DFT results

## Ce₃GaN in Pm-3m
DFT-r2SCAN results
volume: 23.2 Å^3/atom

## Fe₅Ge₂ in R-3m
DFT-r2SCAN results
volume: 12.1 Å^3/atom

## Fe₇Ir in P-6m2
DFT-r2SCAN results
volume: 12.6 Å^3/atom

## thortveitite-type dicalcium diarsenate
DFT-HSE06 results
volume: 14.5 Å^3/atom

## ZrW₁₅C₁₆ in Fmm2
DFT-r2SCAN results
volume: 10.6 Å^3/atom

## PdAl₆ in Cmcm
DFT-r2SCAN results
volume: 16.1 Å^3/atom

## Y₄MgS₂ in Cmcm
DFT-r2SCAN results
volume: 25.6 Å^3/atom

## Ca₂MgSb₂ in Pnma
r²SCAN+rVV10 results
volume: 29.4 Å^3/atom

## ordered Hf₀.₁₂₅Zr₀.₈₇₅ in Immm
DFT-r2SCAN results
volume: 23.1 Å^3/atom

## Mg3Al2 in P4132
DFT-r2SCAN results
volume: 19.6 Å^3/atom

## PbGe₃ in P-4m2
r²SCAN+rVV10 results
volume: 26.7 Å^3/atom

## Hf3TaRu4 in P4/mmm
DFT-r2SCAN results
volume: 16.5 Å^3/atom

## copper germanium telluride in Imm2
DFT-r2SCAN results
volume: 26.8 Å^3/atom

## Th₂RuAl₃ in P6₃/mmc
DFT-r2SCAN results
volume: 20.3 Å^3/atom

## defect chalcopyrite cadmium gallium telluride in I-4
DFT-r2SCAN results
volume: 32.9 Å^3/atom
measured: volume 31.32 Å³/atom (diffraction)

## HfCu₂ in I4/mmm
DFT-r2SCAN results
volume: 14.8 Å^3/atom

## ScZr₈Nb₇C₁₆ in P-1
DFT-PBEsol results
volume: 11.8 Å^3/atom

## Zn₂CoTeO₆ in C2/c
r²SCAN+U results
volume: 11.3 Å^3/atom

## CuSn₂Sb₃ in Cc
r²SCAN+rVV10 results
volume: 31.2 Å^3/atom

## Tl₂Pt₅S₆ in P2₁/c
DFT-r2SCAN results
volume: 21.0 Å^3/atom

## Pt₃Sn₂ in P6₃/mmc
DFT-r2SCAN results
volume: 19.4 Å^3/atom

## CaZnSe₂ in Pmn2₁
r²SCAN+rVV10 results
volume: 23.8 Å^3/atom

## SnTe₃ in P2₁/m
r²SCAN+rVV10 results
volume: 33.5 Å^3/atom

## AgNb2Se4 in P3m1
DFT-r2SCAN results
volume: 21.9 Å^3/atom